PET-OMat-S (machine-learned potential) run on intermetallic Au5CuSn6 [P-3m1] finished: volume = 23 Å^3/atom
PBEsol run on NiSrK2N6O12 [Fm-3], at 3 gigapascals finished: volume = 12 Å^3/atom [expt.: NiSrK2N6O12 (Fm-3) at ambient pressure: volume 13.18 Å³/atom (diffraction)]
r²SCAN+D3(BJ) run on WMoS2Se2 [Pm] finished: volume = 19 Å^3/atom
PET-MAD-S 1.6 (machine-learned potential) run on KAgO (potassium silver oxide) [I4/mmm] finished: volume = 22 Å^3/atom [expt.: volume 22.40 Å³/atom (diffraction)]
PET-OMat-S (machine-learned potential) run on Lu3Mn3Ga2Si (lutetium manganese gallium silicide) [P-6], (0001) in-plane biaxial strain of -3% finished: volume = 18 Å^3/atom [expt.: unstrained Lu3Mn3Ga2Si (P-62m): volume 18.78 Å³/atom (diffraction)]
rVV10 run on Ge2Si [I-4m2] finished: volume = 23 Å^3/atom
r²SCAN run on Ca3ZnO4 (calcium zinc oxide) [Pm-3m] finished: volume = 13 Å^3/atom
PBEsol run on LaBi2O4Cl [P4/mmm] finished: volume = 17 Å^3/atom
r²SCAN run on Ni3Cu3Si2 (nickel copper silicide) [R-3m] finished: volume = 11 Å^3/atom
r²SCAN+D3(BJ) run on Nb2WMoS8 (niobium tungsten molybdenum sulfide) [P3m1] finished: volume = 19 Å^3/atom
PBEsol run on alpha-Ti [P63/mmc] finished: volume = 17 Å^3/atom [expt.: volume 17.66 Å³/atom (diffraction)]
PET-OMAD-S (machine-learned potential) run on NbSiC2 [P3m1] finished: volume = 12 Å^3/atom